With r2SCAN+D3, we obtain for rock-salt RbF [Fm-3m] a bulk modulus of 32 GPa. Experimentally, it has a bulk modulus of 26.2 GPa (rocksalt, 293 K). With r2SCANh, we obtain for chalcopyrite CdSiP<sub>2</sub> a bulk modulus of 85 GPa. When it is measured, the bulk modulus is 97 GPa (chalcopyrite). With RPA, we obtain for cubic perovskite BaTiO<sub>3</sub> (r2SCAN-optimized structure) a bulk modulus of 179 GPa. Experimentally, BaTiO3 (Pm-3m) has a bulk modulus of 200 GPa (cubic perovskite). Calculations on YAl2 [Fd-3m] with PBE0 yield a bulk modulus of 86 GPa. In experiments on it, the bulk modulus is 80 GPa. With DFT (LDA), we obtain for hexagonal Al1 C3 Nb4 [P6<sub>3</sub>/mmc] a bulk modulus of 239 GPa. Calculations on YAB (YAl<sub>3</sub>(BO<sub>3</sub>)<sub>4</sub>) with HSE06, Reuss's bound, as under hydrostatic pressure yield a bulk modulus of 194 GPa. With revPBE+D3, we obtain for BaZnF4 [Cmc21] a bulk modulus of 54 GPa. Calculations on ZnCr2O4 [Fd-3m] with r2SCAN+U, Reuss's bound at 300 K yield a bulk modulus of 192 GPa. Measurements on it find a bulk modulus of 183.1 GPa (spinel). With r2SCAN+D3, we obtain for paraguanajuatite (Bi<sub>2</sub>Se<sub>3</sub>) a bulk modulus of 33 GPa. Experiment gives it a bulk modulus of 53 GPa (rhombohedral tetradymite, 300 K, high-pressure powder XRD). Calculations on matlockite-type BaClF [P4/nmm] with r2SCAN0 yield a bulk modulus of 48 GPa. When it is measured, the bulk modulus is 62 GPa. Calculations on MnAl<sub>2</sub>O<sub>4</sub> spinel [Fd-3m] with optB88-vdW yield a bulk modulus of 187 GPa. Experimentally, it has a bulk modulus of 200 GPa (single crystal, Brillouin scattering). Calculations on rock-salt CsH [Fm-3m] with r2SCAN+rVV10, Reuss's bound at 300 K yield a bulk modulus of 9 GPa. When it is measured, the bulk modulus is 8 GPa (NaCl structure). With BLYP, we obtain for CsCl-type CsI [Pm-3m] a bulk modulus of 8 GPa. Experiment gives it a bulk modulus of 12.6 GPa. Calculations on MnSiO<sub>3</sub> clinopyroxene with LAK yield a bulk modulus of 80 GPa. Measurements on it find a bulk modulus of 102 GPa (clinopyroxene P21/c). With RPBE, we obtain for MgFe2O4 [Imma] a bulk modulus of 147 GPa. When MgFe2O4 (spinel, Fd-3m) is measured, the bulk modulus is 170.5 GPa (300 K, powder XRD equation of state). Calculations on α-As<sub>2</sub>Te<sub>3</sub> with optB88-vdW yield a bulk modulus of 26 GPa. When As2Te3 (C2/m) is measured, the bulk modulus is 24 GPa (powder, high-pressure X-ray diffraction).